Computed values

BeCdSe2 (P-4m2), -0.5% biaxial strain in the (001) plane
functional: r2SCAN meta-GGA
a: 3.896 Å
lattice constant c: 5.906 Å
calculated density: 5.175 g cm⁻³
average nearest-neighbor distance ⟨d_NN⟩: 2.370 Å
shortest bond length from Cd to its first coordination sphere: 2.624 Å
first-shell Cd bond distance (max.): 2.624 Å

Ta3NbAsP3 (Cm, monoclinic)
functional: r2SCAN meta-GGA
a: 11.97 Å
cell length b: 3.347 Å
lattice constant c: 6.736 Å
calculated density: 10.30 g cm⁻³
average nearest-neighbor distance ⟨d_NN⟩: 2.539 Å
lattice angle β of the conventional cell: 106.4 deg

rutile CrO2 (P42/mnm)
functional: r2SCAN meta-GGA
remark: not the ground state
a: 4.445 Å
lattice constant c: 2.880 Å
calculated density: 4.904 g cm⁻³
average nearest-neighbor distance ⟨d_NN⟩: 1.886 Å
measured: a = 4.41 Å, density 4.9 g/cm³

SiGe (P3m1, trigonal), +3% equibiaxial strain in (0001)
functional: r2SCAN meta-GGA
a: 4.032 Å
lattice constant c: 15.92 Å
calculated density: 3.732 g cm⁻³
average nearest-neighbor distance ⟨d_NN⟩: 2.413 Å
shortest bond length from Si to its first coordination sphere: 2.404 Å
first-shell Si bond distance (max.): 2.454 Å

CuPbAsO4 (P-1, triclinic), -0.75% equibiaxial strain in (001)
functional: r2SCAN meta-GGA
a: 4.830 Å
cell length b: 5.801 Å
lattice constant c: 8.033 Å
calculated density: 6.396 g cm⁻³
average nearest-neighbor distance ⟨d_NN⟩: 1.812 Å
shortest bond length from As to its first coordination sphere: 1.680 Å

Sc2N (P63mc, hexagonal), +1.2% equibiaxial strain in (11-20)
functional: r2SCAN meta-GGA
a: 3.251 Å
lattice constant c: 10.83 Å
calculated density: 3.515 g cm⁻³
average nearest-neighbor distance ⟨d_NN⟩: 2.219 Å
shortest bond length from N to its first coordination sphere: 2.205 Å
first-shell N bond distance (max.): 2.270 Å

ZrSn2S3Se3 (P3m1, trigonal), +0.5% equibiaxial strain in (0001)
functional: r2SCAN+D3(BJ)
a: 3.763 Å
lattice constant c: 18.14 Å
calculated density: 4.938 g cm⁻³
average nearest-neighbor distance ⟨d_NN⟩: 2.636 Å
shortest bond length from Se to its first coordination sphere: 2.689 Å
first-shell Se bond distance (max.): 2.694 Å

Ga3AlPAs3 (Pmm2, orthorhombic), uniaxial strain ∥ [010]: +0.75%
functional: r2SCAN meta-GGA
a: 3.975 Å
cell length b: 4.006 Å
lattice constant c: 11.18 Å
calculated density: 4.591 g cm⁻³
average nearest-neighbor distance ⟨d_NN⟩: 2.427 Å
shortest bond length from As to its first coordination sphere: 2.446 Å

KIrS2 (R3m, rhombohedral), uniaxial strain ∥ [0001]: -1.5%
functional: HSE06 hybrid DFT
a: 3.689 Å
lattice constant c: 20.25 Å
calculated density: 6.170 g cm⁻³
average nearest-neighbor distance ⟨d_NN⟩: 2.567 Å
shortest bond length from K to its first coordination sphere: 3.066 Å
first-shell K bond distance (max.): 3.933 Å

GeSi2 (I-4m2, tetragonal), uniaxial strain ∥ [001]: +1.2%
functional: r2SCAN meta-GGA
a: 3.886 Å
lattice constant c: 16.69 Å
calculated density: 3.394 g cm⁻³
average nearest-neighbor distance ⟨d_NN⟩: 2.383 Å
shortest bond length from Ge to its first coordination sphere: 2.398 Å
first-shell Ge bond distance (max.): 2.402 Å

tin dioxide (SnO2) (Ibam, orthorhombic), P = 6 GPa
functional: HSE06+D3
a: 5.078 Å
cell length b: 5.476 Å
lattice constant c: 5.637 Å
calculated density: 6.386 g cm⁻³
average nearest-neighbor distance ⟨d_NN⟩: 1.977 Å
average nearest-neighbor distance at the 4-coordinate Sn site: 1.977 Å
measured: SnO2 (P42/mnm) at ambient pressure: density 6.99 g/cm³

Al4NP2As (R3m), at 6 GPa
functional: r2SCAN meta-GGA
a: 3.647 Å
lattice constant c: 36.22 Å
calculated density: 3.090 g cm⁻³
average nearest-neighbor distance ⟨d_NN⟩: 2.171 Å
average Al-site bond length (first coordination sphere): 2.241 Å

ZnNbF6 (P312, trigonal), +1.6% equibiaxial strain in (0001)
functional: r2SCAN meta-GGA
a: 5.037 Å
lattice constant c: 4.737 Å
calculated density: 4.343 g cm⁻³
average nearest-neighbor distance ⟨d_NN⟩: 1.992 Å
shortest bond length from Nb to its first coordination sphere: 1.987 Å
first-shell Nb bond distance (max.): 1.987 Å

CdSnZn2Te4 (I-4), -1.5% uniaxial strain along [001]
functional: HSE06 hybrid DFT
a: 6.622 Å
lattice constant c: 12.51 Å
calculated density: 5.281 g cm⁻³
average nearest-neighbor distance ⟨d_NN⟩: 2.744 Å
shortest bond length from Sn to its first coordination sphere: 3.081 Å
first-shell Sn bond distance (max.): 3.081 Å

dehydroxylated pyrophyllite (Al2Si4O11) (P-1, triclinic), uniaxial strain ∥ [010]: -1.5%
functional: r2SCAN+D3(BJ)
a: 5.183 Å
cell length b: 5.109 Å
lattice constant c: 9.411 Å
calculated density: 2.635 g cm⁻³
average nearest-neighbor distance ⟨d_NN⟩: 1.626 Å
shortest bond length from Si to its first coordination sphere: 1.606 Å
measured: Al2Si4O11 (P-1): a = 5.191 Å (powder X-ray diffraction, on the paper's own axes)

Ni2AgCuIn2 (P3m1, trigonal), -3% equibiaxial strain in (11-20)
functional: r2SCAN meta-GGA
a: 4.291 Å
lattice constant c: 5.339 Å
calculated density: 9.825 g cm⁻³
average nearest-neighbor distance ⟨d_NN⟩: 2.552 Å
shortest bond length from Cu to its first coordination sphere: 2.512 Å
first-shell Cu bond distance (max.): 3.201 Å